Simulation summary

Q: What does PBE give for a 2D sheet of Fe<sub>2</sub>PCl (+1% uniaxial strain along the shortest lattice vector, other dimensions fixed) (remark: doubtful: the cells may differ in a second way, such as a distortion that only some of them made, so their differences needn't come from the stated change)?
A: The WF is 5.49 eV.

Task: estimate the PBE result for Sr<sub>2</sub>ZrPbO<sub>6</sub> [P4/mmm, tetragonal].
Answer: electron band mass 0.31 m0

Q: What does PET-OMat-S (machine-learned potential) give for Hf<sub>2</sub>GeSiO<sub>8</sub> [Pm, monoclinic] (strained +1.5% in shear between [001] and [010])?
A: The E<sub>strained</sub> − E<sub>unstrained</sub> is 0.887 meV atom⁻¹ and the shear stress component is 1.760 GPa.

Q: What does r2SCAN+rVV10 give for TaMoSTe<sub>3</sub> [P3m1, trigonal] (uniaxial [1-100] strain of -3.6%)?
A: The electronic DOS in a window of about ±0.2 eV centered on the Fermi energy is 0.578 states/eV per atom.

Q: What does PET-MAD-S 1.6 (machine-learned potential) give for Tl<sub>2</sub>SrPbI<sub>6</sub> [C2/m, monoclinic] (-4.5% (001) biaxial strain, out-of-plane dimension fixed)?
A: The E<sub>strained</sub> − E<sub>unstrained</sub> is 22.87 meV atom⁻¹ and the mean in-plane stress (negative in compression) is -2.138 GPa.

Q: What does PBE give for alpha-CsPbI3 [Pm-3m]?
A: The electron band mass is 0.18 m0.

Task: estimate the PBEsol result for InGaAlP3 [Imm2] (+2% biaxial strain in the (001) plane).
Answer: lattice parameter a 4.025 Å, b 4.033 Å, cell length c 16.47 Å, ρ<sub>calc</sub> 3.782 g cm⁻³, average nearest-neighbor distance 2.414 Å and shortest Ga–neighbor distance in the first coordination shell 2.392 Å

Task: estimate the PBEsol result for CsSnBrI<sub>2</sub> perovskite [P4/mmm, tetragonal] (+1.5% (001) biaxial strain).
Answer: mean in-plane stress (negative in compression) 0.671 GPa

Task: estimate the MACE-MPA-0 (machine-learned potential) result for GaBN2 [P3m1].
Answer: lowest optical phonon frequency at Γ (imaginary shown as negative) 78.80 cm⁻¹

Task: estimate the MACE-MPA-0 (machine-learned potential) result for Sr<sub>5</sub>Si<sub>3</sub> [I4/mcm, tetragonal].
Answer: formation energy per atom -0.40 eV/atom
When it is measured, the formation enthalpy is -350 kJ/mol (powder, 298 K, Knudsen effusion mass spectrometry and weight loss).

Task: estimate the HSE06@PBE result for NaInSe<sub>2</sub> [R-3m, rhombohedral].
Answer: calculated lowest direct band-gap energy E<sub>dir</sub> 2.070 eV

Task: estimate the PET-OMAD-S (machine-learned potential) result for LiB [P63/mmc].
Answer: V/N 10.6 A^3/atom

Q: What does HSE06@PBE give for CdZn<sub>5</sub>S<sub>5</sub>Se [P3m1, trigonal]?
A: The calculated band gap E<sub>g</sub> is 2.18 eV.

Task: estimate the PBE+D3(BJ) result for Zn<sub>4</sub>SSe<sub>3</sub> [Cm, monoclinic] (ordered Cm structure with 46% unlike-atom pairs) (remark: doubtful: it includes the strain energy of another functional's geometry).
Answer: E − E(Cm order, 42% unlike pairs) -0.753 meV atom⁻¹

Task: estimate the r2SCAN result for La<sub>2</sub>RuAlO<sub>6</sub> [R-3, rhombohedral] (-1.5% strain along the [0001] axis, no transverse cell relaxation).
Answer: magnetic moment 0.10 μB per atom

Q: What does PET-OMat-S (machine-learned potential) give for Cu3Au-type La3In [Pm-3m]?
A: The V/N is 32.6 A^3/atom.
As measured, it has a volume of 32.88 Å³/atom (diffraction).

Q: What does MACE-MPA-0 (machine-learned potential) give for SrBaHfSnO<sub>6</sub> [P4/mmm, tetragonal] (remark: without LO-TO splitting)?
A: The maximum zone-center phonon frequency (no LO-TO splitting) is 733 cm⁻¹.

Q: What does PBE give for CaAl<sub>2</sub>TiO<sub>6</sub> [P4/mmm, tetragonal] (remark: doubtful: it includes the strain energy of another functional's geometry)?
A: The formation energy per atom is -2.54 eV/atom.

Q: What does r2SCAN give for Sn<sub>4</sub>SSe<sub>3</sub> [P4/mmm, tetragonal]?
A: The formation energy per atom is -0.40 eV/atom.

Task: estimate the r2SCAN+SOC result for HfZr3N4 [Pm-3m].
Answer: electronic DOS in a window of about ±0.2 eV centered on the Fermi energy 0.308 states/eV per atom

Q: What does SevenNet-l3i5 (machine-learned potential) give for HfZr<sub>3</sub>O<sub>8</sub> [C222, orthorhombic]?
A: The lowest optical phonon frequency at Γ (imaginary shown as negative) is 106.2 cm⁻¹.

Q: What does B3LYP give for BaPbSn<sub>2</sub>O<sub>6</sub> [P4/mmm, tetragonal] (strained +3.6% in shear between [110] and [001])?
A: The calculated band gap E<sub>g</sub> is 3.19 eV.

Q: What does HSE06 give for HfZrSO [P3m1, trigonal]?
A: The calculated band gap E<sub>g</sub> is 0.00 eV.

Q: What does PBEsol give for ScAlPAs [Pmn21]?
A: The formation energy per atom is -0.72 eV/atom.